1. hexagonal Zr$_{2}$PtGa$_{3}$ (space group P6$_{3}$/mmc, no. 194), neutral Ga antisite on the Pt site, 36-atom supercell, referenced to the pure elements: r²SCAN E$_{form}$ 1.35 eV
2. Mg$_{2}$Sc$_{2}$MnS$_{6}$, (110)-oriented film, around 10 Å in thickness, indices relative to the ordered structure's axes, outermost S exchanged for Te: HSE06 computed band gap 2.08 eV
3. Cr (space group Im-3m): r²SCAN near-Fermi-level density of states (DOS, window half-width ≈ 0.4 eV) 0.680 states/eV per atom
4. cubic MnRu$_{2}$As (space group Fm$\bar{3}$m, no. 225), neutral Ru antisite on the Mn site, 32-atom supercell, referenced to the pure elements: PBEsol E$_{form}$ 1.60 eV
5. cubic NaMgIrH$_{6}$ (space group F$\bar{4}$3m, no. 216): B3PW91 computed maximum gap around the Fermi energy 5.060 eV, computed energy separation between the highest filled and lowest empty states 5.060 eV
6. monoclinic Rb$_{2}$CaSn$_{2}$Se$_{4}$(010) (space group C2/m, no. 12), 4.2 Å thick: r²SCAN electron affinity χ 3.29 eV
7. TiAl2 (space group I41/amd): EAM (force field) volume per atom 16.6 Å^3/atom; vs experiment: TiAl2 (Cmmm): volume 16.09 Å³/atom (diffraction)
8. tetragonal ordered Ta$_{1.5}$Nb$_{0.5}$Mo(110) (space group P4/mmm, no. 123), 6.8 Å thick: r²SCAN vacuum work function 4.70 eV
9. tetragonal Ta$_{2}$VO$_{6}$ (space group P4$_{2}$/mnm, no. 136), Ru incorporated on the vanadium sublattice, 1/4 substitution: HSE06 (remark: not the ground state) computed maximum gap around the Fermi energy 1.547 eV, computed energy separation between the highest filled and lowest empty states 1.547 eV, total spin magnetic moment of the cell 9 μ_B, maximum spin magnetic moment on a single atom 2.338 μ_B
10. ScZr$_{2}$Fe, (001)-oriented film, around 8 Å in thickness, indices relative to the ordered structure's axes: SOGGA vacuum work function 3.71 eV
11. SrCaCr2O8 (space group I-4m2), neutral O vacancy (site 2 of 2), 36-atom cell, from the pure elements: optPBE-vdW (remark: doubtful: it includes the strain energy of another functional's geometry) E$_{form}$ 4.31 eV
12. rutile-type IrO$_{2}$: HISS near-Fermi-level density of states (DOS, window half-width ≈ 0.4 eV) 0.364 states/eV per atom